Task: estimate the DFT (r2SCAN) result for Sr2TiIrO6 (#12) (300 K).
Answer: frequency below which heat is carried (50%) 90 cm-1 and frequency below which heat is carried (90%) 258 cm-1

Q: What does DFT (r2SCAN) give for ditantalum carbide (#62)?
A: The rms displacement at 298 K (Ta, a) is 0.046 Å, the rms displacement at 298 K (Ta, b) is 0.049 Å, the rms displacement at 298 K (Ta, c) is 0.046 Å, the rms displacement at 298 K (C, a) is 0.056 Å, the rms displacement at 298 K (C, b) is 0.056 Å and the rms displacement at 298 K (C, c) is 0.059 Å.

Task: estimate the DFT (r2SCAN) result for baddeleyite-type titanium(IV) oxide (600 K).
Answer: lattice thermal conductivity (a) 4.9 W/(m K), lattice thermal conductivity (b) 5.2 W/(m K) and lattice thermal conductivity (c) 4.9 W/(m K)

Q: What does DFT (r2SCAN) give for Na2Ba6Nb2O9(PO4)2 (#164) (remark: has imaginary modes; without LO-TO splitting)?
A: The highest zone-center phonon is 1103 cm⁻¹.

Task: estimate the r²SCAN+rVV10 result for thallium antimony ditelluride (#166).
Answer: volume 33.3 Å³ per atom
Measurements on it find a volume of 32.93 Å³/atom (diffraction).

Task: estimate the r²SCAN + SOC result for free holes in BaNi2S4 (#11) (remark: The undoped crystal's own electrons and holes change the coefficient by 10 μV/K or more up to 10¹⁸ per cm³ at 600 K and up to 10²⁰ at 900 K, and the second set's often at heavier doping and lower temperature too. Those values, of which some even have their sign reversed, hang on the gap, and on giving electrons and holes the same relaxation time. r2SCAN usually makes a gap too narrow. HSE06 gives these bands a gap of 1.95 eV).
Answer: highest power factor over relaxation time (300 K) 8.1 ×10¹⁰ W/(m K² s), highest power factor over relaxation time (600 K) 13 ×10¹⁰ W/(m K² s) and highest power factor over relaxation time (900 K) 15 ×10¹⁰ W/(m K² s)

Q: What does DFT (r2SCAN) give for La3MgAlS7 (#173)?
A: The largest longitudinal e is 1.70 C/m², the largest longitudinal d is 46.9 pC/N, the largest shear d is 48.4 pC/N, the size of hydrostatic d is 16.3 pC/N, the largest longitudinal g is 181 mV m/N and the largest thickness coupling k2 is 19.8 %.

Task: estimate the r²SCAN+rVV10 result for chalcopyrite cadmium tin diphosphide (#122) (600 K).
Answer: lattice thermal conductivity 7.0 W/(m K), isotopically pure lattice thermal conductivity 7.1 W/(m K), lattice thermal conductivity in 100 nm grains 3.3 W/(m K), lattice thermal diffusivity 4.4 mm²/s, isochoric heat capacity 1.60 MJ/(m³ K) and heat capacity weighted anharmonic linewidth percent of frequency 1.3

Q: What does DFT (r2SCAN) give for CuSiAsS (#160)?
A: The highest phonon frequency is 579 cm-1, the highest longitudinal phonon frequency at gamma is 577 cm-1, the mean phonon frequency is 236 cm-1, the Debye temperature of the mean phonon frequency is 453 K, the widest phonon gap is 122 cm-1 and the zero point energy is 43.9 meV/atom.

Task: estimate the r²SCAN+U and HSE06 result for NiSb2O4 (#135).
Answer: highest polar longitudinal frequency 720 cm-1

Q: What does r²SCAN + SOC give for SnSiP3 (#62) (remark: The undoped crystal's own electrons and holes change the coefficient by 10 μV/K or more up to 10²¹ per cm³ at 300 K, up to 10²¹ at 600 K and up to 10²¹ at 900 K, and the second set's often at heavier doping and lower temperature too. Those values, of which some even have their sign reversed, hang on the overlap, and on giving electrons and holes the same relaxation time. r2SCAN can close a real gap. HSE06 gives these bands no gap)?
A: The undoped conductivity over relaxation time (300 K) is 190 ×10¹⁸ per Ω m s, the undoped conductivity over relaxation time (600 K) is 190 ×10¹⁸ per Ω m s and the undoped conductivity over relaxation time (900 K) is 190 ×10¹⁸ per Ω m s.

Q: What does r²SCAN + SOC give for electrons in HfW2O8 (P-3m1)?
A: The Seebeck coefficient at 900 K (doping 1e+18 per cm³) is -680 μV/K, the Seebeck coefficient at 900 K (doping 1e+19 per cm³) is -482 μV/K, the Seebeck coefficient at 900 K (doping 1e+20 per cm³) is -289 μV/K and the Seebeck coefficient at 900 K (doping 1e+21 per cm³) is -128 μV/K.